formula, symmetry, theory, ΔHf [eV atom⁻¹], experiment
Ir3Zn, Pmmm, HSE06, 0.0, -
CaO2Zn, Pnma, PBEsol+D3(BJ), -2.5, -
I3K2Na, I4/mmm, r2SCAN, -1.7, -
Br3Cs, P-1, r²SCAN+SOC, -1.2, "Br3Cs (Pnma): formation enthalpy = -432.6 kJ/mol (298.15 K, National Bureau of Standards evaluation of measurements)"
stannite Cu2GeHgS4, -, PET-MAD-S 1.6 (machine-learned potential), -0.4, -
AlGeO3, P-31m, optPBE-vdW, -2.5, -
KBaBiI6, P312, r2SCAN, -1.4, -
Al2In, R-3m, MACE-MPA-0 (machine-learned potential), 0.3, -